DFT results

When In2Al3N5 (R-3m) is calculated with LDA, the average electron effective mass is 0.33 m₀.

We ran PBE on CsKF2 (P4/mmm) and found that its average electron effective mass is 0.49 m₀.

We ran PBE on AlSb (aluminum antimonide) (-4.5% biaxial strain in the (001) plane) and found that its average electron effective mass is 0.31 m₀. Experiment gives unstrained AlSb (F-43m) an electron mass of 0.39 m_e (300 K).

When ScInSi2O7 (C2) (-1% biaxial strain in the (010) plane) is calculated with PBE, the average electron effective mass is 0.55 m₀.

When AlInO3 (R3c) (-1.6% biaxial strain in the (0001) plane) is calculated with AM05, the average electron effective mass is 0.30 m₀.

We ran PBE on Zn7S3Se2Te2 (Imm2) and found that its average electron effective mass is 0.11 m₀.

When Ca8Sb4OH2 (I4/mmm) is calculated with PBEsol, the average electron effective mass is 0.69 m₀.

We ran r2SCAN on RbKMg2F6 (Fm-3m) and found that its average electron effective mass is 0.50 m₀.

When MgZn2O3 (P3m1) is calculated with PBE, the average electron effective mass is 0.23 m₀.

When GeSi13 (R3) is calculated with LDA, the average electron effective mass is 0.26 m₀.

We ran mBJ on spinel cadmium indium sulfide and found that its average electron effective mass is 0.21 m₀. Experimentally, CdIn2S4 (Fd-3m) has an electron mass of 0.19 m_e (single crystal, density-of-states mass from Seebeck and Hall measurements).

We ran WC on Li2PbWO6 (P4/m) (remark: doubtful: the gap is so narrow that the bands may be inverted) and found that its average electron effective mass is 0.21 m₀.

When GeHf2N4 (P21/m) is calculated with PBEsol, the average electron effective mass is 0.44 m₀.

When MgLaYO4 (I4mm) (at 4 GPa) is calculated with r2SCAN, the average electron effective mass is 0.54 m₀.

When AuInO3 (C2/c) (-3% biaxial strain in the (010) plane, other dimensions held) is calculated with PBE (remark: doubtful), the average electron effective mass is 0.98 m₀.

When ScInGa2O6 (R3) (+2.25% biaxial strain in the (0001) plane) is calculated with PW91, the average electron effective mass is 0.28 m₀.

We ran r2SCAN on AlBN2 (P-4m2) and found that its average electron effective mass is 0.41 m₀.

When Pb2LaNbO6 (C2/m) is calculated with PBEsol, the average electron effective mass is 0.36 m₀.

When Ga2AlP2Sb (I-4m2) is calculated with PBE+D3, the average electron effective mass is 0.08 m₀.

We ran PBE on KBiHf2O6 (Pmm2) (+1.5% uniaxial strain along [100]) and found that its average electron effective mass is 1.38 m₀.

When WMo3S3Se5 (P3m1) (-3.6% biaxial strain in the (0001) plane) is calculated with PBE+D3(BJ), the average electron effective mass is 0.53 m₀.

When Pb2SnTiO6 (P4mm) is calculated with mBJ, the average electron effective mass is 0.52 m₀.

When SnGeN2 (Ima2) (+1.5% biaxial strain in the (010) plane) is calculated with PBEsol, the average electron effective mass is 0.27 m₀.

We ran r2SCAN on BiInS3 (R3c) and found that its average electron effective mass is 3.13 m₀.